Simulation summary

Compound & Space group & Case & Functional & Result & observed \\
\hline
orthorhombic SnPbGe$_{2}$ & Pmm2 & -0.8% uniaxial strain along [001] & DFT (PBE) & length of lattice vector a 4.364 Å; unit cell dimension b 4.496 Å; lattice parameter c 6.411 Å; volumetric mass density 6.220 g/cm³; mean NN distance 2.657 Å; shortest center-to-vertex distance in the Sn coordination polyhedron 2.708 Å & - \\
tetragonal Ba$_{2}$TiSnO$_{6}$ & P4/mmm & +3% biaxial strain in the (001) plane & DFT (PBE) & length of lattice vector a 4.243 Å; lattice parameter c 8.047 Å; volumetric mass density 6.159 g/cm³; mean NN distance 2.214 Å; shortest center-to-vertex distance in the Ba coordination polyhedron 2.880 Å; longest center-to-vertex distance in the Ba coordination polyhedron 3.000 Å & - \\
monoclinic WAs$_{2}$ & C2/m & -2.4% biaxial strain in the (010) plane & DFT (PBE) & length of lattice vector a 8.947 Å; unit cell dimension b 3.424 Å; lattice parameter c 7.557 Å; volumetric mass density 10.97 g/cm³; mean NN distance 2.532 Å; shortest center-to-vertex distance in the As coordination polyhedron 2.415 Å & WAs2 (C2/m): a = 9.079, b = 3.318, c = 7.692 Å (on the paper's own axes) \\
hexagonal LiPd & P-6m2 & - & DFT (PBEsol) & length of lattice vector a 2.741 Å; volumetric mass density 6.982 g/cm³; mean NN distance 2.607 Å; shortest center-to-vertex distance in the Pd coordination polyhedron 2.607 Å; longest center-to-vertex distance in the Pd coordination polyhedron 2.741 Å & a = 2.767, c = 4.131 Å (diffraction) \\
W2MoReTe8 & Pm & -1.6% biaxial strain in the (001) plane & PBE+D3(BJ) & length of lattice vector a 6.181 Å; unit cell dimension b 3.395 Å; lattice parameter c 13.92 Å; volumetric mass density 9.505 g/cm³; mean NN distance 2.716 Å; shortest center-to-vertex distance in the W coordination polyhedron 2.680 Å & - \\
cubic MnRhCd$_{2}$ & Fm-3m & at 6 GPa & DFT (PBE) & length of lattice vector a 6.394 Å; volumetric mass density 9.724 g/cm³; mean NN distance 2.769 Å; shortest center-to-vertex distance in the Cd coordination polyhedron 2.769 Å; longest center-to-vertex distance in the Cd coordination polyhedron 2.769 Å; dilatation ΔV/V -4.918 % & - \\
anti-Ruddlesden-Popper Ca$_{4}$Sb$_{2}$O & I4/mmm & - & DFT (PBEsol) & length of lattice vector a 4.648 Å; lattice parameter c 16.14 Å; volumetric mass density 3.998 g/cm³; mean NN distance 2.658 Å & a = 4.677, c = 16.342 Å (diffraction) \\
tetragonal TaNiAl$_{2}$ & I4/mmm & at 4.5 GPa & DFT (PBEsol) & length of lattice vector a 3.818 Å; lattice parameter c 7.707 Å; volumetric mass density 8.678 g/cm³; mean NN distance 2.700 Å & - \\
h-HoMnO$_{3}$ & - & - & PBE+U & length of lattice vector a 6.194 Å; lattice parameter c 11.52 Å & a = 6.135, c = 11.418 Å (hexagonal, 298 K, synchrotron powder XRD) \\
HfVO4 & P21 & - & DFT (PBE) & length of lattice vector a 5.591 Å; unit cell dimension b 4.742 Å; lattice parameter c 5.628 Å; volumetric mass density 7.127 g/cm³; mean NN distance 1.924 Å; β (conventional cell) 113.6 degrees & - \\
Zn8S2Se3Te3 & Pm & -1.5% biaxial strain in the (001) plane & DFT (PBE) & length of lattice vector a 7.030 Å; unit cell dimension b 4.062 Å; lattice parameter c 13.63 Å; volumetric mass density 5.148 g/cm³; mean NN distance 2.457 Å; shortest center-to-vertex distance in the S coordination polyhedron 2.354 Å & - \\
rhombohedral PbHgSeTe & R3m & - & PBE+D3(BJ) & length of lattice vector a 4.520 Å; lattice parameter c 23.95 Å; volumetric mass density 7.223 g/cm³; mean NN distance 2.818 Å & - \\